{"compound": "spinel CdCr2Se4", "space_group": "Fd-3m", "method": "BLYP", "volume [Å³ per atom]": 24, "experiment": "volume = 22.12 Å³/atom (diffraction)"}
{"compound": "GaP (gallium monophosphide)", "method": "B3LYP", "TO phonon at Γ [cm⁻¹]": 349, "experiment": "zone-centre TO phonon = 366 cm⁻¹ (table mostly at 300 K)"}
{"compound": "A15 Nb3Al", "space_group": "Pm-3n", "method": "BLYP", "magnetic moment [μB per atom]": 0.0}
{"compound": "half-Heusler ZrNiSn", "space_group": "F-43m", "method": "rVV10", "volume [Å³ per atom]": 20, "experiment": "volume = 18.91 Å³/atom (diffraction)"}
{"compound": "filled skutterudite CeOs4P12", "method": "revPBE+D3", "magnetic moment [μB per atom]": 0.0}
{"compound": "α-Zr", "space_group": "P63/mmc", "method": "r2SCAN+D3", "elastic constant C33 [GPa]": 174, "elastic constant C44 [GPa]": 33.0, "elastic constant C66 [GPa]": 46.3, "experiment": "C33 = 164.8 GPa (hcp, single crystal, 298 K), C44 = 32 GPa (hcp, single crystal, 298 K), C66 = 35.5 GPa (α, single crystal)"}
{"compound": "VCo3", "space_group": "P63/mmc", "method": "PBE0", "spin moment of V [μB]": 2.41, "spin moment of Co [μB]": 1.99}
{"compound": "KEuGeS4", "space_group": "P2_1, No. 4", "method": "r²SCAN", "volume [Å³ per atom]": 26, "experiment": "volume = 25.33 Å³/atom (167 K, diffraction)"}